Simulation summary

- YTaO4 (P21/c): MACE-MPA-0 (machine-learned potential) shear modulus (Hill average) 85.21 GPa, Young's modulus (Hill average) 220.6 GPa, highest zone-centre vibration of the computed cell 804.4 cm⁻¹, Poisson's ratio (Hill average) 0.294, longitudinal speed of sound in a polycrystal 6.529 km/s, transverse speed of sound in a polycrystal 3.526 km/s [expt.: YTaO4 (P2/c): Young's modulus 182 GPa (film, nanoindentation)]
- ordered In0.5Ga0.5S (R3m), 2D form, number of layers: 1: vdW-DF calculated smallest direct gap 1.641 eV
- ordered MoS1.75Se0.25 (P3m1), In replacing Mo (InMo) (site 3 of 4), sublattice concentration 1/16: optB88-vdW (remark: doubtful: it includes the strain energy of another functional's geometry) substitution energy 5.19 eV
- VSe2 (P-3m1), (0001) biaxial strain, ε∥ = +1.5%: PBE+D3(BJ) lattice constant a 3.342 Å, lattice constant c 5.915 Å [expt.: unstrained VSe2 (1T, P-3m1): a = 3.354, c = 6.097 Å (single crystal, 300 K, synchrotron X-ray diffraction)]
- zinc blende AlP (F-43m), (110) slab, 7.7 Å thick layer: DFT (r2SCAN) electron affinity 4.32 eV
- YSc3B8 (P6/mmm): DFT (LDA) (remark: doubtful: it includes the strain energy of another functional's geometry) formation energy -0.81 eV/atom
- Na2Pt (P63/mmc), (10-10) surface, 4.2 Å film: PET-OMat-S (machine-learned potential) surface energy 0.37 J/m2
- Bi2Pd (I4/mmm), (100) surface, 8.4 Å film: DFT (PBEsol) work function 4.30 eV
- ScCu2InO4 (C2/m), (010) slab, 8.1 Å thick layer: DFT (PBEsol) ionization potential 4.43 eV
- B11 TiAg (P4/nmm), (100) surface, 5.7 Å film: DFT (PBEsol) density of states within about 0.2 eV of the Fermi level 1.103 states/eV per atom
- TiTaO4 (Pmn21): DFT (PBEsol) density of states within about 0.4 eV of the Fermi level 0.453 states/eV per atom, spin polarisation near the Fermi level 24.59 %, largest spin moment on one atom 0.291 μB
- InGa5Te6 (Cm), 2D form, 2-layer slab: r2SCAN+D3(BJ) ionization potential 5.13 eV
- rock salt HfC: SevenNet-l3i5 (machine-learned potential) bulk modulus 242 GPa [expt.: bulk modulus 241 GPa (298 K)]
- ordered InTe0.5Se0.5 (R3m), 2D form, number of layers: 1: PBE+D3(BJ) cleavage energy 0.32 J/m2
- 3C-Ag: DFT (PBE) volume 17.8 Å³/atom [expt.: volume 16.87 Å³/atom (diffraction)]
- hexagonal close-packed Al, neutral monovacancy (VAl), calculated in a cell of 72 atoms: DFT (PBEsol) mean outward shift of the defect site's first shell of neighbours -0.038 Å, largest shift of a host atom 0.042 Å
- Ge2SiC (P3m1), Sb replacing Ge (SbGe) (next to 1 C), sublattice concentration 1/18: DFT (PBE) substitution energy 1.45 eV
- Ge3SSeTe (Cm), (010) slab, 7.9 Å thick layer: HSE06@PBE ionization potential 5.08 eV
- Bi2Sb2SeTe5 (C2/m), 2D form, 2-layer slab: PBE+D3(BJ) electron affinity 4.50 eV
- Rb2NiF6 (Fm-3m), (110) slab, 5.9 Å thick layer: PET-OMAD-S (machine-learned potential) surface energy 0.17 J/m2
- Sc3InGa2N6 (P3m1): DFT (r2SCAN) lattice constant a 3.153 Å, lattice constant c 15.21 Å
- ordered Si0.5Ge0.5 (Cc), Ga replacing Si (GaSi) (next to 1 Ge and 3 Si), sublattice concentration 1/16: GFN1-xTB (tight binding) calculated gap between filled and empty levels 0.000 eV
- In2Ga2AlP5 (Cm), neutral P vacancy (site 5 of 5), 30-atom cell: DFT (LDA) (remark: doubtful) net spin moment of the cell 0.371 μB, largest spin moment on one atom 0.028 μB
- ordered Ti0.5Zr0.5C (P4/mmm), (110) slab, 20.5 Å thick layer: r2SCAN+D3(BJ)-ATM work function 4.06 eV